Simulation summary

Within PBEsol, CuScF4 (Cmmm, orthorhombic) (at 1 GPa) is found to have a theoretical electronic band gap of 0.8 eV.
Measurements on PbCl2 (Pnma) find a band gap of 4.86 eV (probably a direct gap, at an unstated temperature, from optical spectra, on microcrystals embedded in NaCl). orthorhombic PbCl2 (+4.5% biaxial strain in the (001) plane, other dimensions held) was studied in PBE0@PBE, where its theoretical electronic band gap equals 5.4 eV.
Experimentally, unstrained ZrO2 (tetragonal, P42/nmc) has a band gap of 5.8 eV. tetragonal ZrO2 (+1% biaxial strain in the (001) plane) was studied in PBE, where its theoretical electronic band gap equals 3.8 eV.
Within PBE, Ga3AlP3As (Cm, monoclinic) (+3% biaxial strain in the (001) plane) is found to have a theoretical electronic band gap of 0.9 eV.